chalcopyrite silver indium selenide (No. 122), +1% equibiaxial strain in (001)
functional: PET-OMat-S (machine-learned potential)
remark: without LO-TO splitting
highest phonon wavenumber at q = 0 (without LO–TO splitting): 191 1/cm
experimental value: unstrained AgInSe2 (I-42d): highest zone-centre phonon = 219 cm⁻¹ (single crystal, polarised far-infrared reflectivity at room temperature)

Co2RuSi6 (No. 164)
functional: GGA-PBEsol
remark: without LO-TO splitting
highest phonon wavenumber at q = 0 (without LO–TO splitting): 387 1/cm

Sb5Al2P2As5 (No. 160)
functional: MACE-MPA-0 (machine-learned potential)
remark: without LO-TO splitting
highest phonon wavenumber at q = 0 (without LO–TO splitting): 362 1/cm

SnGeSi2P4 (I-4)
functional: PET-OMat-S (machine-learned potential)
remark: without LO-TO splitting
highest phonon wavenumber at q = 0 (without LO–TO splitting): 473 1/cm

CdAg2Sc (No. 225)
functional: r²SCAN
remark: without LO-TO splitting
highest phonon wavenumber at q = 0 (without LO–TO splitting): 201 1/cm

HgZn2SeTe2 (P3m1), +4.5% biaxial strain in the (10-10) plane, other dimensions held
functional: PET-OMAD-S (machine-learned potential)
remark: without LO-TO splitting
highest phonon wavenumber at q = 0 (without LO–TO splitting): 182 1/cm

FeSe (iron(II) selenide), 2D sheet, +3% equibiaxial in-plane strain
functional: GGA-PBE
remark: doubtful; without LO-TO splitting
highest phonon wavenumber at q = 0 (without LO–TO splitting): 310 1/cm

tetragonal CsAuCl3 perovskite (I4/mmm)
functional: GGA-PBE
remark: without LO-TO splitting
highest phonon wavenumber at q = 0 (without LO–TO splitting): 322 1/cm

ZrSiC2 (P-4m2)
functional: GGA-PBE
remark: without LO-TO splitting
highest phonon wavenumber at q = 0 (without LO–TO splitting): 711 1/cm

Ni3O4 (No. 227), under biaxial strain of +3% in the (001) plane, other dimensions fixed
functional: PET-OMat-S (machine-learned potential)
remark: without LO-TO splitting
highest phonon wavenumber at q = 0 (without LO–TO splitting): 550 1/cm

ScGaN2 (No. 115)
functional: GGA-PBEsol
remark: without LO-TO splitting
highest phonon wavenumber at q = 0 (without LO–TO splitting): 642 1/cm

InBP2 (No. 115)
functional: r²SCAN
remark: without LO-TO splitting
highest phonon wavenumber at q = 0 (without LO–TO splitting): 645 1/cm